{"formula": "Cs2CuInBr6", "sg": "No. 139", "xc": "HSEsol", "V/N [A^3/atom]": 31.4}
{"formula": "Li5Sn2", "sg": "No. 166", "xc": "GGA-PBE", "V/N [A^3/atom]": 18.1, "measured": "volume 18.37 Å³/atom (diffraction)"}
{"formula": "NaLa(CO3)2", "sg": "No. 26", "xc": "r²SCAN", "V/N [A^3/atom]": 12.0}
{"formula": "rubidium hexafluorotantalate (RbTaF6)", "sg": "No. 225", "xc": "GGA-PBE", "V/N [A^3/atom]": 27.3}
{"formula": "aluminum tantalate (AlTaO4)", "sg": "No. 141", "xc": "GGA-PBE", "V/N [A^3/atom]": 10.8, "measured": "AlTaO4 (C2/m): volume 11.73 Å³/atom (diffraction)"}
{"formula": "Y2MgGe2", "sg": "No. 127", "xc": "GGA-PBE", "V/N [A^3/atom]": 22.6}
{"formula": "K2NiO3", "sg": "No. 63", "xc": "r2SCAN+rVV10", "V/N [A^3/atom]": 17.2}
{"formula": "Cu3O4", "sg": "No. 225", "xc": "r²SCAN", "V/N [A^3/atom]": 12.5}